Calculations on a 2D slab of BiInSnTe$_{4}$ with r2SCAN (remark: doubtful) yield a VBM depth below vacuum of 5.3 eV.

With PBEsol, we obtain for monoclinic Al$_{7}$P$_{2}$As$_{3}$Sb$_{2}$ (space group Cm, #8) a formation energy from the elements of -0.3 eV per atom.

With r²SCAN+D4, we obtain for triclinic C$_{10}$H$_{2}$F$_{4}$O$_{2}$S (space group P$\bar{1}$, #2) (remark: doubtful: it includes the strain energy of another functional's geometry) a formation energy from the elements of -0.5 eV per atom.

With rSCAN, we obtain for monoclinic C$_{10}$H$_{8}$N$_{2}$ (space group P2$_{1}$/c, #14) (under uniaxial strain of +3% in the [001] direction) (remark: doubtful) a hole effective mass m$_{h}$* harmonically averaged over directions of 3.983 mₑ.

Calculations on trigonal AlRe$_{8}$Ti$_{3}$ (space group P3m1, #156) (-3% isotropic strain within the (0001) plane) with r2SCAN yield a total energy per atom referenced to zero strain of 41.14 meV/atom and an average in-plane stress (σ$_{xx}$ + σ$_{yy}$)/2 (tensile > 0) of -14.35 GPa.

With PET-MAD-S 1.6 (machine-learned potential), we obtain for tetragonal Cu$_{2}$AgCl$_{4}$ (space group P$\bar{4}$2m, #111) (remark: without LO-TO splitting) a maximum zone-center phonon frequency (no LO-TO splitting) of 264 cm-1.

Calculations on ZnCdMnNbO6 (space group P1) (spins alternating (010) planes) with r²SCAN+rVV10 yield a largest on-site spin moment of 3.378 μB.

With r2SCAN, we obtain for monoclinic Y$_{6}$N$_{5}$F (space group C2/m, #12) (+1% isotropic strain within the (001) plane) a longest N–neighbour distance in the first coordination sphere of 2.496 Å and a strain along the (001) plane normal of -0.545 %.

Calculations on cubic Co$_{3}$As (space group Pm$\bar{3}$n, #223) with PBEsol+SOC yield a net magnetic moment μ of 1.0 μB/atom.

With SevenNet-l3i5 (machine-learned potential), we obtain for L12 InAg$_{3}$ a V/N of 19 Å^3/atom. When InAg3 (Pm-3m) is measured, the volume is 17.79 Å³/atom (diffraction).

With r2SCAN, we obtain for corundum-type V2O3 (space group R-3c) a V/N of 10 Å^3/atom. Experiment gives it a volume of 9.91 Å³/atom (diffraction).

With LDA, we obtain for monoclinic Ir$_{2}$FeCr (space group P2/m, #10) a net magnetic moment μ of 0.0 μB/atom.

Calculations on MoTlOF2 (space group P4/mmm) with LDA (remark: doubtful) yield a largest on-site spin moment of 0.000 μB.

Calculations on orthorhombic CBr$_{2}$Se$_{4}$ (space group Pna2$_{1}$, #33) with v2-sregTM yield a conduction-band effective mass of 0.54 mₑ.

With PBEsol+D3(BJ), we obtain for hexagonal SiSe$_{2}$ (space group P6$_{3}$/mmc, #194) a V/N of 19 Å^3/atom. As measured, SiSe2 (Ibam) has a volume of 28.28 Å³/atom (diffraction).

Calculations on tetragonal Cu$_{2}$BeF$_{4}$ (space group I$\bar{4}$2m, #121) with HSE06 yield a strong optical absorption onset E$_{onset}$ at 10 μm⁻¹ of 4.581 eV, an optical reflectivity at a wavelength of 589 nm of 6.500 %, a 589 nm refractive index of 1.684, a k (589 nm) of 0.000, a 193 nm refractive index of 1.609 and a k (193 nm) of 0.506.

Calculations on Sr3Sb2O8 (space group R-3m) (+1% biaxial strain in the (0001) plane) with evGW@r²SCAN yield a calculated minimum vertical band gap of 5.733 eV.

Calculations on triclinic C$_{7}$H$_{6}$N$_{4}$Te$_{3}$ (space group P$\bar{1}$, #2) with LDA yield a conduction-band effective mass of 0.99 mₑ.

With PBEsol, we obtain for Sc4BiSe3 (space group I4/mmm) a frequency of the lowest Γ-point optical mode (negative values denote imaginary frequencies) of 47.88 cm-1.

With r²SCAN0, we obtain for trigonal ScGe$_{2}$SbTe$_{5}$ (space group P3m1, #156) a calculated minimum vertical band gap of 1.233 eV.

With SOGGA, we obtain for rocksalt YSe ([001] axis strained by +1.6%, remaining dimensions unchanged) a calculated energy band gap of 0.0 eV. Experimentally, unstrained YSe (Fm-3m) has a band gap of 0 eV (a metal, no gap).

Calculations on orthorhombic Mo$_{6}$Ta$_{5}$Nb (space group Immm, #71) (at 3 gigapascals) with r2SCAN yield a mean density of states in a window of roughly ±0.4 eV centred on E$_{F}$ of 0.709 states/eV per atom.

With r2SCAN, we obtain for monoclinic Cd$_{2}$PbS$_{3}$ (space group C2/c, #15) a ρ of 6.533 g/cc, an avg. NN distance r$_{NN}$ of 2.712 Å, an a-axis lattice constant of 6.883 Å, a cell length b of 12.03 Å, a length of lattice vector c of 6.849 Å and a conventional-cell β of 108.7 deg.

With HSE06, we obtain for hexagonal Sr$_{3}$Sb$_{2}$P (space group P$\bar{6}$2m, #189) (applied [1$\bar{1}$00]–[11$\bar{2}$0] shear of +1.2%) a calculated minimum vertical band gap of 1.416 eV, a total energy per atom referenced to zero strain of 0.302 meV/atom and a shear stress of 0.235 GPa.